DFT (PBEsol) predicts that HfTi2Si3 (#65) (under 4 GPa) has an a of 3.668 Å, a lattice constant b of 4.244 Å, a c-axis length of 11.32 Å, a volumetric mass density of 6.756 g cm⁻³, a nearest-neighbor distance averaged over all atoms of 2.608 Å and a min. Ti–1NN distance of 2.584 Å.
DFT (PBEsol) predicts that 15R-zinc sulfide (#160) has an a of 3.787 Å, a c-axis length of 46.48 Å, a volumetric mass density of 4.205 g cm⁻³, a nearest-neighbor distance averaged over all atoms of 2.320 Å, a min. S–1NN distance of 2.319 Å and a longest S–neighbour distance in the first coordination sphere of 2.325 Å. In the lab, it shows a = 3.82, c = 46.8 Å (15R, hexagonal axes). In the lab, ZnS (phase not stated) shows a density of 4.11 g/cm³.
DFT (PBE) predicts that InAlZnO4 (#160) (under biaxial strain of +1% in the (0001) plane) has an a of 3.328 Å, a c-axis length of 25.73 Å, a volumetric mass density of 5.475 g cm⁻³, a nearest-neighbor distance averaged over all atoms of 1.969 Å, a min. Al–1NN distance of 1.884 Å and a longest Al–neighbour distance in the first coordination sphere of 1.921 Å.
DFT (PBEsol) predicts that NbMoAl10 (R-3) has an a of 4.963 Å, a c-axis length of 26.32 Å, a volumetric mass density of 4.070 g cm⁻³, a nearest-neighbor distance averaged over all atoms of 2.711 Å, a min. Al–1NN distance of 2.702 Å and a longest Al–neighbour distance in the first coordination sphere of 2.948 Å.
PBE+U predicts that MgMn5O8 (C2) has an a of 8.287 Å, a lattice constant b of 8.210 Å, a c-axis length of 6.308 Å and a cell angle beta (conventional cell) of 131.0 °.
DFT (PBEsol) predicts that TiV2NbO8 (Cmmm) has an a of 6.513 Å, a lattice constant b of 6.534 Å, a c-axis length of 5.868 Å, a volumetric mass density of 4.928 g cm⁻³ and a nearest-neighbor distance averaged over all atoms of 1.943 Å.
r2SCAN+D3(BJ) gives ordered Hf0.5Zr0.5SeTe (#164) an a of 3.862 Å, a c-axis length of 12.96 Å, a volumetric mass density of 6.771 g cm⁻³, a nearest-neighbor distance averaged over all atoms of 2.784 Å, a min. Te–1NN distance of 2.859 Å and a longest Te–neighbour distance in the first coordination sphere of 2.859 Å.
DFT (PBE) gives L12 Fe3Pd (Pm-3m) (spins ferromagnetic) an a of 3.729 Å, a volumetric mass density of 8.771 g cm⁻³ and a nearest-neighbor distance averaged over all atoms of 2.637 Å. Measurements on Fe3Pd (Pm-3m) find a = 3.818 Å (diffraction).
DFT (PBEsol) predicts that LaBiO3 (#161) (uniaxially strained by -1% along [0001]) has an a of 6.248 Å, a c-axis length of 14.68 Å, a volumetric mass density of 7.949 g cm⁻³, a nearest-neighbor distance averaged over all atoms of 2.283 Å, a min. La–1NN distance of 2.370 Å and a longest La–neighbour distance in the first coordination sphere of 2.483 Å.
DFT (PBE) predicts that InGaO3 (#8) (under biaxial strain of +1.5% in the (100) plane) has an a of 12.27 Å, a lattice constant b of 3.274 Å, a c-axis length of 6.542 Å, a volumetric mass density of 6.126 g cm⁻³, a nearest-neighbor distance averaged over all atoms of 1.984 Å and a min. Ga–1NN distance of 1.905 Å.
DFT (PBEsol) predicts that TaMn3Zn4 (#65) (under biaxial strain of -0.75% in the (100) plane) has an a of 7.318 Å, a lattice constant b of 10.85 Å, a c-axis length of 2.704 Å, a volumetric mass density of 9.395 g cm⁻³, a nearest-neighbor distance averaged over all atoms of 2.587 Å and a min. Ta–1NN distance of 2.586 Å.
DFT (PBEsol) gives La3YAl4O12 (#229) an a of 7.496 Å, a volumetric mass density of 6.352 g cm⁻³, a nearest-neighbor distance averaged over all atoms of 2.028 Å, a min. O–1NN distance of 1.874 Å and a longest O–neighbour distance in the first coordination sphere of 1.874 Å.
DFT (PBE) predicts that W3Al (#71) (uniaxially strained by +3.6% along [001]) has an a of 3.148 Å, a lattice constant b of 4.442 Å, a c-axis length of 9.171 Å, a volumetric mass density of 14.98 g cm⁻³, a nearest-neighbor distance averaged over all atoms of 2.709 Å and a min. Al–1NN distance of 2.722 Å.
DFT (PBEsol) predicts that Pb5C3Ge2 (#160) (under 2.5 GPa) has an a of 3.634 Å, a c-axis length of 57.10 Å, a volumetric mass density of 9.289 g cm⁻³, a nearest-neighbor distance averaged over all atoms of 2.436 Å and an avg. 1NN shell distance (Pb site) of 2.430 Å.
DFT (PBE) predicts that ordered Ta0.5Nb0.5O2 (#65) (under 4 GPa) has an a of 6.993 Å, a lattice constant b of 7.000 Å, a c-axis length of 2.888 Å, a volumetric mass density of 7.937 g cm⁻³, a nearest-neighbor distance averaged over all atoms of 2.015 Å and a min. Nb–1NN distance of 2.026 Å.
DFT (PBEsol) gives FeB-type TiSi (Pnma) an a of 6.455 Å, a lattice constant b of 3.622 Å, a c-axis length of 4.963 Å, a volumetric mass density of 4.348 g cm⁻³ and a nearest-neighbor distance averaged over all atoms of 2.468 Å. When it is measured, a = 6.55, b = 3.64, c = 4.99 Å (published cell of synthetic TiSi, on the paper's own axes) and the density is 4.34 g/cm³ (FeB type).